{"compound": "MgHfO3", "space_group": "R-3", "method": "MS0", "cell volume per atom [Å³/atom]": 11.3}
{"compound": "rock-salt CrN", "space_group": "Fm-3m", "method": "MACE-MPA-0 (machine-learned potential)", "cell volume per atom [Å³/atom]": 8.7, "measured": "volume 8.92 Å³/atom (diffraction)"}
{"compound": "Rh2Ge", "space_group": "P-62m", "method": "rSCAN", "cell volume per atom [Å³/atom]": 14.3, "measured": "Rh2Ge (Pnma): volume 13.73 Å³/atom (diffraction)"}
{"compound": "Bi2Se2Te", "space_group": "R3m", "method": "GFN1-xTB (tight binding)", "cell volume per atom [Å³/atom]": 27.1, "measured": "Bi2Se2Te (R-3m): volume 29.43 Å³/atom (diffraction)"}
{"compound": "PtTe", "space_group": "Cmcm", "method": "r2SCAN meta-GGA", "cell volume per atom [Å³/atom]": 21.9, "measured": "PtTe (P63/mmc): volume 19.93 Å³/atom (diffraction)"}
{"compound": "Sc2O", "space_group": "P6_3mc", "method": "MS-PBEl", "cell volume per atom [Å³/atom]": 15.9}
{"compound": "Ca2NiPd", "space_group": "Immm", "method": "DFT-LDA", "cell volume per atom [Å³/atom]": 18.7}
{"compound": "Au5Al", "space_group": "P4/mmm", "method": "DFT (PBEsol)", "cell volume per atom [Å³/atom]": 16.6}
{"compound": "BaSrLaCa3", "space_group": "I4/mmm", "method": "DFT (PBEsol)", "cell volume per atom [Å³/atom]": 43.8}
{"compound": "CaMg2Ga2", "space_group": "I4/mmm", "method": "TM", "remark": "doubtful: the cell isn't fully relaxed", "cell volume per atom [Å³/atom]": 22.0}
{"compound": "TaVIr2O8", "space_group": "Immm", "system": "(001) plane strained biaxially by +1%", "method": "HSE06 hybrid DFT", "cell volume per atom [Å³/atom]": 10.9}
{"compound": "Cs2TeCl4I2", "space_group": "I4/mmm", "system": "at 1.5 GPa", "method": "DFT (PBEsol)", "cell volume per atom [Å³/atom]": 32.6}
{"compound": "HfRuCuSi2", "space_group": "I-4m2", "system": "(001) plane strained biaxially by +1.5%", "method": "TM", "cell volume per atom [Å³/atom]": 14.5}
{"compound": "NO2", "space_group": "P-1", "system": "at 2 GPa", "method": "HSE06+D3", "cell volume per atom [Å³/atom]": 11.8, "measured": "NO2 (P21/c) at ambient pressure: volume 13.54 Å³/atom (228 K, diffraction)"}
{"compound": "Ag3Cu2", "space_group": "Fmmm", "method": "HSEsol", "cell volume per atom [Å³/atom]": 14.8}
{"compound": "Ba2N", "space_group": "P4/nmm", "method": "PET-MAD-S 1.6 (machine-learned potential)", "cell volume per atom [Å³/atom]": 44.3, "measured": "Ba2N (R-3m): volume 35.03 Å³/atom (293 K, diffraction)"}
{"compound": "Mo2Rh", "space_group": "Fd-3m", "method": "DFT (PBEsol)", "cell volume per atom [Å³/atom]": 15.3}
{"compound": "Ta2TiN3", "space_group": "P6_3/mmc", "method": "HSE06 hybrid DFT", "cell volume per atom [Å³/atom]": 10.3}
{"compound": "Ca4AsPO", "space_group": "I4mm", "method": "AM05", "cell volume per atom [Å³/atom]": 21.9}
{"compound": "HfMo4Se9Te", "space_group": "P3m1", "method": "r2SCAN+rVV10", "cell volume per atom [Å³/atom]": 21.7}
{"compound": "CoRuAu2", "space_group": "I-4m2", "method": "HSE06 hybrid DFT", "cell volume per atom [Å³/atom]": 15.6}
{"compound": "BaPbBiTaO6", "space_group": "Cm", "method": "r2SCAN meta-GGA", "cell volume per atom [Å³/atom]": 15.6}
{"compound": "HfV2Mo3", "space_group": "Cmmm", "method": "DFT (PBEsol)", "cell volume per atom [Å³/atom]": 15.2}
{"compound": "Na3InI3Cl3", "space_group": "P1", "method": "r2SCAN meta-GGA", "cell volume per atom [Å³/atom]": 31.4}